Computed values

theta-CuGa2 (P4/mmm), -2.25% biaxial strain in the (001) plane by MACE-MPA-0 (machine-learned potential) (remark: without LO-TO splitting) → top optical phonon 198 cm-1
cristobalite-type GeO2 (P4_12_12) by PBEsol (remark: without LO-TO splitting) → top optical phonon 908 cm-1; vs measured: GeO2 (rutile-type, P42/mnm): highest zone-centre phonon = 873 cm⁻¹ (300 K, micro-Raman spectroscopy)
Sn3SeTe2 (P-3m1), +2.4% biaxial strain parallel to (0001) by r2SCAN (remark: without LO-TO splitting) → top optical phonon 135 cm-1
Cd2SSe (P-4m2), -3% biaxial strain parallel to (001) by PET-OMat-S (machine-learned potential) (remark: without LO-TO splitting) → top optical phonon 250 cm-1
Zr3N (R-3c) by PBEsol (remark: without LO-TO splitting) → top optical phonon 517 cm-1
Pt4GeSi3 (Pm) by MACE-MPA-0 (machine-learned potential) (remark: without LO-TO splitting) → top optical phonon 364 cm-1
MoSSe, free-standing 2D crystal, both in-plane lattice constants changed by +3% by PET-OMat-S (machine-learned potential) (remark: without LO-TO splitting) → top optical phonon 417 cm-1
HgZnSeTe (P3m1) by MACE-MPA-0 (machine-learned potential) (remark: without LO-TO splitting) → top optical phonon 158 cm-1
Ca5OS4 (I4/mmm) by MACE-MPA-0 (machine-learned potential) (remark: without LO-TO splitting) → top optical phonon 407 cm-1
NbMo (Pm-3m) by MACE-MPA-0 (machine-learned potential) (remark: without LO-TO splitting) → top optical phonon 226 cm-1
Cd2HgS3 (P3m1), +2% biaxial strain parallel to (0001) by PET-OMAD-S (machine-learned potential) (remark: without LO-TO splitting) → top optical phonon 282 cm-1
Cd3S2Se (P3m1), -1% biaxial strain parallel to (0001) by PET-MAD-S 1.6+D3(BJ) (machine-learned potential) (remark: without LO-TO splitting) → top optical phonon 301 cm-1